Computed values

## cubic Pt₇Cu (Fm3̄m)
DFT (r2SCAN) results
electronic DOS in a window of about ±0.4 eV centered on the Fermi energy: 1.109 states/eV per atom

## YBr3 (R-3), sheet, 4 layers
HISS results
ionization potential (IP): 8.7 eV

## tetragonal Sc₄CNO₂ (I4/mmm), Sc-site Zr (ZrSc) (next to 1 C, 1 N and 4 O), 1 of 16 replaced
optB88-vdW results
electronic DOS in a window of about ±0.4 eV centered on the Fermi energy: 0.217 states/eV per atom

## L12 Fe₃Ge
r²SCAN+rVV10 results
electronic DOS in a window of about ±0.4 eV centered on the Fermi energy: 0.497 states/eV per atom
maximum site-projected spin moment: 2.709 μ_B
observed: ordered moment = 2.2 μB (for Fe, by magnetisation measurements)